Calculated properties

Within DFT (LDA), a Ge substitutional on As (Ge_As) in AlInPAs (R3m) (1 in 7) is found to have a substitution energy of 1.73 eV.

Within DFT-PBE, a sheet of ZrSeTe (R3m) (2 layers) is found to have an electron affinity of 5.21 eV.

Within MACE-MPA-0 (machine-learned potential), the anti-Ruddlesden-Popper Sr4Sb2O (100) surface (12.3 Å film) is found to have a surface energy of 0.63 J/m².

The (10-10) surface of wurtzite InN (P63mc) (15.3 Å film) was studied in r2SCAN+D3(BJ)-ATM, where its electron affinity equals 4.94 eV. In experiments on InN (P63mc), the electron affinity is 5.8 eV.

Mo2W3 (Fmmm) was studied in DFT-PBEsol, where its volume equals 15.5 Å³ per atom.

The (001) surface of PtPb4 (Ccce) (6.7 Å film) was studied in DFT-PBEsol, where its work function equals 3.81 eV.

rock-salt MgO was studied in revPBE, where its volume equals 9.8 Å³ per atom. When it is measured, the volume is 9.34 Å³/atom (diffraction).

the Si3C2Sn (11-20) surface (P3m1) (7.0 Å film) was studied in DFT-PBEsol, where its work function equals 4.38 eV.